Simulation summary

At the DFT-HSE06 level, TiGeO<sub>3</sub> [R-3] shows a calculated VBM–CBM gap of 2.16 eV. According to DFT-PBE, the Cl–Si(O)(O)–Si–OH dimer under a strain of +0.5% has a strain and crowding energy E<sub>strain</sub>+crowding of 0.88 eV per dimer and an IE of 5.05 eV. As measured, ZnO (P63mc) has a band gap of 3.2 eV (300 K). According to DFT-HSE06, ZnO [P4/nmm] has a calculated smallest direct band-gap energy E<sub>g</sub>,dir of 2.28 eV. At the DFT-r2SCAN level, intermetallic ThZr<sub>2</sub>W<sub>3</sub>Re<sub>3</sub> [P-3m1] shows a D<sub>calc</sub> of 14.99 g/cm^3, an E<sub>compound</sub> − E<sub>competing</sub> phases of 98 meV/atom, a crystal binding energy relative to isolated atoms of 7.23 eV per atom and a Fermi-level density of states of 0.69 per eV per atom. At the VASP (PBEsol with hybrid band edges) level, Si grown at 1200 °C and doped with B to 10^19.4 cm⁻³ shows a log₁₀ of the hole density in cm⁻³ of 19.40, an acceptor level above the valence band maximum of 0.0274 eV, a log₁₀(solubility/cm⁻³) of 19.95 and a chemical potential excess over saturation of -0.278 eV. According to DFT-r2SCAN, Ca3YNi6 [P2/m] has a magnetic moment per atom of 0.00 Bohr magnetons per atom. According to our DFT code (r²SCAN), Cu2O, doped with 10^15.1 cm⁻³ N, grown at 700 °C with anion share 1 (remark: in holes, at the solubility limit) has a log10 doping limit (cm⁻³) of 19.39. According to B3LYP-D3(BJ), GeCl3(N(CC(F)(F)F)CC(F)(F)F), 100 °C has a TS energy on the oxide surface of 0.47 eV and a reaction energy on oxide of -0.42 eV. At the DFT-PBE level, the (111) C15 LaOs<sub>2</sub> surface shows a work function φ of 2.40 eV. Experiment gives Ca3PbO (Pm-3m) a volume of 22.77 Å³/atom (diffraction). According to DFT-PBEsol, antiperovskite Ca<sub>3</sub>PbO has a mean atomic volume of 22.1 Å³ per atom. According to G0W0@r²SCAN, zirconium germanate [I4<sub>1</sub>/amd] has a minimum direct G0W0 band gap (r2SCAN starting point) of 6.89 eV and a lowest direct bandgap relative to the fundamental bandgap (one-shot GW from r2SCAN) of 0.00 eV. According to DFT-r2SCAN, Si<sub>7</sub>P<sub>6</sub>S<sub>2</sub> [P2/m] has a formation energy per atom of -0.25 eV per atom. According to r²SCAN+rVV10, HfSiSe [P4/nmm] has a formation energy per atom of -1.13 eV per atom. According to DFT-r2SCAN, the (0001) intermetallic CsAu<sub>3</sub>Sn<sub>4</sub> surface [P-3m1] (another cut) has a surface energy per unit area of 0.50 J m⁻². At the r²SCAN hyperfine tensors level, diamond NV⁻ (side Si, strain ε = (+1, +1, 0)%, ¹³C abundance 0.56%, ²⁹Si abundance 10%) shows a nuclear spin memories per defect of 0.308. At the VASP (PBE, half hole) level, the H<sub>3</sub>CO–Si(O)(O)–Si–SH surface dimer under +0.5% strain shows an O 1s XPS peak shift of 0.30 eV, a Si 2p binding energy shift of the left atom of 2.65 eV and a Si(2p) core-electron binding energy shift at the right atom of 0.78 eV.